| crystal | space group | system | functional | theoretical bandgap [eV] | measured |
|---|---|---|---|---|---|
| (110) ordered In0.5Al0.5S surface | C2/m | 15.2 Å thick layer | r2SCAN | 0.54 | - |
| (100) FrNaH2 surface | P4/nmm | 18.0 Å thick layer | HSE06 | 3.32 | - |
| ordered InTe0.5S0.5 | R3m | two-dimensional crystal, 3 layers thick | HSE06+D3 | 0.94 | - |
| Rb8Na4BiAs3 | Imm2 | - | HSE06 | 0.53 | - |
| Ba2CaSeO6 | Fm-3m | - | HISS+SOC | 5.44 | - |
| CaCu3SiGe3O12 | R-3 | - | PBEsol+DMFT | 3.98 | - |
| Sr2TeSe5 | Cmm2 | - | HSE06 | 1.83 | - |
| K2NaNbSe4 | - | slab model of the (100) surface, ~12 Å thick, indexed on the ordered crystal's axes | HSE06 | 2.45 | - |
| (111) NbW surface | Fd-3m | 18.5 Å thick layer | HSE06 | 0.00 | - |
| (110) FeCoGaSi surface | F-43m | 3.9 Å thick layer | HSE06 | 0.00 | - |
| (010) ordered Zr0.5Ti0.5Si2 surface | P-1 | 5.0 Å thick layer | WC | 0.00 | - |
| SnWSe4 | P2/m | - | HSE06 | 0.00 | - |
| MgYNiCu | F-43m | (110) surface, 4.6 Å film | HSE06 | 0.00 | - |
| AgSO3 (silver dithionate) | C2/m | - | OFR2 | 0.00 | - |
| Hf3CSb | Cmcm | - | PBEsol | 0.00 | - |
| Zr2Ta3Si4 | P2_1/c | - | HSE12s | 0.00 | - |
| K4Bi3SbS4Se4 | Cm | - | r²SCAN0 | 2.44 | - |
| (100) Pt2Ni surface | I4/mmm | 6.8 Å thick layer | N12 | 0.00 | - |
| Pb3Sn2SeTe4 | I4/mmm | (100) surface, 4.5 Å film | HSE06 | 1.58 | - |
| Mg3Cd2BeS3Te3 | Cm | - | HSE06 | 2.35 | - |
| BaAu2SiS2Se2 | P2_12_12 | - | HSE06 | 1.84 | - |
| HoRu2Si2 | I4/mmm | - | HSE06 | 0.00 | - |
| LuWN3 | R3c | - | DSH | 2.48 | - |
| Mo4Co3Ir | Pmm2 | - | r2SCAN | 0.00 | - |
| Sr2AgO2Br | R-3m | (11-20) surface, 8.0 Å film | r²SCAN+D3(BJ) | 2.59 | - |
| CuClI | C2/m | two-dimensional crystal, 1L nanosheet | LDA | 0.00 | - |
| Y5AuTe4 | - | slab model of the (001) surface, ~9 Å thick, indexed on the ordered crystal's axes | HISS | 0.00 | - |
| (10-10) LaRhSn surface | P-62m | 6.4 Å thick layer | HSE06 | 0.00 | bulk LaRhSn (P-62m): band gap 0 eV (a metal, no gap) |
| (110) Ba2Zr3O8 surface | C2/m | 11.5 Å thick layer | HSE06 | 4.96 | - |
| SrInBF6 | P1 | two-dimensional crystal, 1L nanosheet | HSE06 | 4.39 | - |
| CsSbF4 (cesium tetrafluoroantimonate(III)) | C2 | - | PBEsol | 4.31 | - |
| Ti5ZnGa2 | I4/mmm | - | HISS | 0.00 | - |